chalcopyrite AgGaTe₂
functional: HSEsol
volume: 30 Å3/atom
lab value: volume = 29.51 Å³/atom (diffraction)

Zr3Al3C5 [P-6m2]
functional: DFT-r2SCAN
bulk modulus B_0: 204 GPa
lab value: Zr3Al3C5 (P63/mmc): bulk modulus = 202 GPa (ceramic)